LDA gives tetragonal Cd3S2Se (I-4m2, No. 119) a volume of 25.4 Å3/atom.
r²SCAN predicts that monoclinic Ga2NP (Pm, No. 6) (+2% biaxial strain parallel to (100)) has a volume of 16.2 Å3/atom.
MACE-MPA-0 (machine-learned potential) gives AlB2-type VB2 (P6/mmm) (-2% biaxial strain in the (0001) plane) a volume of 7.6 Å3/atom. In experiments on unstrained VB2 (P6/mmm), the volume is 7.93 Å³/atom (295 K, diffraction).
SevenNet-0 (machine-learned potential) gives cubic Rb4GeS4 (P-43m, No. 215) (-3% biaxial strain parallel to (001)) a volume of 33.3 Å3/atom.
GGA-PBEsol predicts that tetragonal VNiLa2O6 (P4/mmm, No. 123) has a volume of 11.3 Å3/atom.
PET-OMat-S (machine-learned potential) predicts that trigonal VMnSb2 (P-3m1, No. 164) has a volume of 20.5 Å3/atom.
GGA-PBE predicts that orthorhombic BFN (Amm2, No. 38) (spin polarisation off) has a volume of 13.0 Å3/atom.
GGA-PBEsol predicts that Mo (Fm-3m) has a volume of 15.5 Å3/atom. As measured, Mo (Im-3m) has a volume of 15.57 Å³/atom (diffraction).
RPBE gives zincblende zinc(II) selenide (F-43m, No. 216) (-2% uniaxial deformation along [111]) a volume of 24.2 Å3/atom. In the lab, unstrained ZnSe (F-43m) shows a volume of 22.55 Å³/atom (diffraction).
GFN1-xTB (tight binding) predicts that cubic NiCo3Si8 (Pm-3m, No. 221) has a volume of 13.9 Å3/atom.
GGA-PBE predicts that cubic PbZrO3 (Pm-3m) has a volume of 14.7 Å3/atom. Experimentally, PbZrO3 (Pbam) has a volume of 14.27 Å³/atom (100 K, diffraction).
GGA-PBEsol predicts that cubic germanium oxide (Fm-3m, No. 225) has a volume of 9.1 Å3/atom. In the lab, GeO2 (P42/mnm) shows a volume of 9.26 Å³/atom (diffraction).
vdW-DF gives tetragonal WNbO5 (I4mm, No. 107) a volume of 19.0 Å3/atom.
MACE-MPA-0+D3(BJ) (machine-learned potential) gives orthorhombic gallium orthovanadate (Cmmm, No. 65) a volume of 10.1 Å3/atom.
vdW-DF gives trigonal InAu3 (P-3m1, No. 164) a volume of 21.1 Å3/atom. Experimentally, InAu3 (Pmmn) has a volume of 17.98 Å³/atom (diffraction).
GGA-PBE predicts that h-MgO (P63/mmc) has a volume of 11.4 Å3/atom. In the lab, MgO (Fm-3m) shows a volume of 9.34 Å³/atom (296 K, diffraction).
PBEsol+D3(BJ) gives 2H-carborundum (P6_3mc, No. 186) (+1.5% biaxial strain parallel to (10-10)) a volume of 10.5 Å3/atom. Experimentally, unstrained SiC (P63mc) has a volume of 10.34 Å³/atom (diffraction).
GGA-PBE gives pre-perovskite lead titanium oxide (+2% uniaxial deformation along [001]) a volume of 15.3 Å3/atom. In the lab, unstrained PbTiO3 (I4/m) shows a volume of 14.65 Å³/atom (293 K, diffraction).
GGA-PBEsol gives tetragonal WTeO6 (P4/mmm, No. 123) a volume of 13.7 Å3/atom.
WC predicts that rhombohedral AgCo (R-3m, No. 166) (ferromagnetic configuration) has a volume of 13.9 Å3/atom.
r2SCAN+D3(BJ) predicts that CaB6 (Pm-3m) (-0.75% uniaxial strain along [001]) has a volume of 9.9 Å3/atom. As measured, unstrained CaB6 (Pm-3m) has a volume of 10.17 Å³/atom (diffraction).
MACE-MPA-0 (machine-learned potential) predicts that cubic SiSn (F-43m, No. 216) has a volume of 27.3 Å3/atom.
LDA predicts that monoclinic GaIn5N6 (Cm, No. 8) (+0.8% uniaxial deformation along [001]) has a volume of 14.3 Å3/atom.
CHGNet 0.3.0 (machine-learned potential) predicts that tetragonal MoHfSe4 (P4/mmm, No. 123) has a volume of 22.7 Å3/atom.